Simulation summary

## Ca3Ag2Zn [Cmmm], neutral Ag vacancy, 24-atom cell, from the pure elements
SG4 results
remark: doubtful: it includes the strain energy of another functional's geometry
formation energy: 0.68 eV

## germanium-III (100), 11.9 Å slab, dangling bonds saturated with H
optB88-vdW results
electron affinity: 4.00 eV

## ordered Mg0.5Zn0.5S [Pna21], neutral S monovacancy (V_{S}) (site 2 of 2), 32-atom supercell
HSE06 results
mean outward shift of the defect site's first shell of neighbours: -0.256 Å
largest shift of a host atom: 0.422 Å

## AgAl4 [I4/mmm], (101) surface, 5.7 Å film
r2SCAN results
mean distance to the nearest neighbour: 2.685 Å
distance between the film's outermost nuclei: 4.322 Å
shortest distance between two atoms: 2.656 Å

## PtIr2Fe (100) [I-4m2], 5.7-Å-thick slab
BLYP results
density of states within about 0.2 eV of the Fermi level: 1.352 states/eV per atom
spin polarisation near the Fermi level: -9.58 %
largest spin moment on one atom: 3.116 μB

## FeAgI4 [I-4]
mBEEF results
remark: not the ground state
formation energy: -0.47 eV/atom

## α-quartz germania (10-11) [P3121], 10.3-Å-thick slab
r2SCAN results
calculated band gap: 1.38 eV
lab value: bulk GeO2 (hexagonal, quartz type, P3121): band gap 6.6 eV

## GaIn4B2As7 [Imm2], neutral B monovacancy (V_{B}), 28-atom supercell
r2SCAN results
mean outward shift of the defect site's first shell of neighbours: -0.213 Å
largest shift of a host atom: 1.731 Å

## BaPdCuGa [R3m]
HSE06 results
calculated band gap: 0.00 eV

## ZnV4C2S [P-6m2]
r2SCAN results
formation energy: -0.67 eV/atom

## CdNa2STe (11-20) [P3m1], 9.1-Å-thick slab
r2SCAN results
surface energy: 0.36 J/m2

## L12 Pt3V, substitutional Mg impurity at the Pt site (Mg_{Pt}), 1-in-24 replacement
PBEsol+DMFT results
largest lasting moment of a d shell in the paramagnet: 1.479 μB
largest instantaneous moment of a d shell: 2.274 μB

## marcasite-type nickel diselenide (100) [Pnnm], 12.1-Å-thick slab
r²SCAN+rVV10 results
density of states within about 0.2 eV of the Fermi level: 0.695 states/eV per atom

## Bi2SSeI2 [Pm], two-dimensional (2D) nanosheet, N = 3 layers
TASK results
remark: doubtful
electron affinity: 3.88 eV

## AuPtCuCa6 [P312]
r2SCAN results
remark: doubtful
energy of mixing from Ca6Pt2Au and Ca6Cu2Au in the P-31m structure: -2.678 meV/atom

## Ca2CoC [I-42d], Ba substituting for Ca, 1 in 12
mTASK results
density of states within about 0.4 eV of the Fermi level: 0.516 states/eV per atom

## Ni2WTi3 [P4/mmm]
PBEsol results
bulk modulus: 179 GPa

## Al2GaV5 (100) [I4/mmm], 9.1-Å-thick slab
r²SCAN+SOC results
calculated band gap: 0.00 eV

## ordered Sn0.375Ge0.625 [P-43m], substitutional C impurity at the Sn site (C_{Sn}), x_C = 16.7%
r2SCAN results
density of states within about 0.4 eV of the Fermi level: 0.188 states/eV per atom

## NiPt2CoFe4 [P4mm]
r2SCAN results
volume: 12.7 Å³/atom

## YFeSi [P4/nmm], (100) surface, 12.0 Å film
PBEsol results
density of states within about 0.2 eV of the Fermi level: 0.906 states/eV per atom
spin polarisation near the Fermi level: -33.20 %
largest spin moment on one atom: 1.411 μB

## In2YCsBr6 [R3], neutral In monovacancy (V_{In}) (site 2 of 2), 30-atom supercell
r²SCAN+D3(BJ) results
net spin moment of the cell: 1 μB
largest spin moment on one atom: 0.378 μB

## ZnCa4Sr3 [P4/mmm], neutral C interstitial defect (C_{i}), 32-atom supercell
r²SCAN+D3(BJ)-ATM results
density of states within about 0.4 eV of the Fermi level: 1.006 states/eV per atom

## AgYCaTe3 [Cmcm]
r2SCAN results
hole mass (harmonic mean over directions): 0.410 m_e

## Bi2RuLiO6 [P21/c], neutral Bi on the Li site (Bi_{Li}), 40-atom simulation cell, with respect to the elemental phases
r²SCAN+D3(BJ)-ATM results
remark: not the ground state
formation energy: 3.17 eV

## LaSc2Rh9 [C2/m], (100) surface, 8.4 Å film
HSE06 results
work function: 4.22 eV

## BaMnNiP2 [I-4m2]
LDA results
density of states within about 0.4 eV of the Fermi level: 0.604 states/eV per atom

## 1T-palladium diselenide
r²SCAN+D3(BJ) results
density of states within about 0.2 eV of the Fermi level: 0.374 states/eV per atom
mean Fermi velocity: 5.423 10⁵ m/s

## MnCa3N4 [Pmn21], substitutional Sc impurity at the Ca site (Sc_{Ca}) (site 1 of 2), 1-in-12 replacement
PET-OMat-S (machine-learned potential) results
substitution energy: -1.25 eV

## ordered Ga0.4Al0.6N [R3m], neutral N self-interstitial (N_{i}), 40-atom supercell
HSE06 results
calculated widest gap near the Fermi level: 2.368 eV
calculated gap between filled and empty levels: 2.368 eV
net spin moment of the cell: 1 μB
largest spin moment on one atom: 0.414 μB
lab value: Ga0.4Al0.6N (alloy, wurtzite, P63mc): band gap 4.72 eV (film, 295 K, optical transmission)

## Cu2TeBr6 [R-3], two-dimensional (2D) nanosheet, N = 2 layers
HISS results
mean electron effective mass: 0.55 m_e

## Ba4SbS2 (110) [Cmcm], 8.9-Å-thick slab
BEEF-vdW results
remark: doubtful: it includes the strain energy of another functional's geometry
surface energy: 0.47 J/m2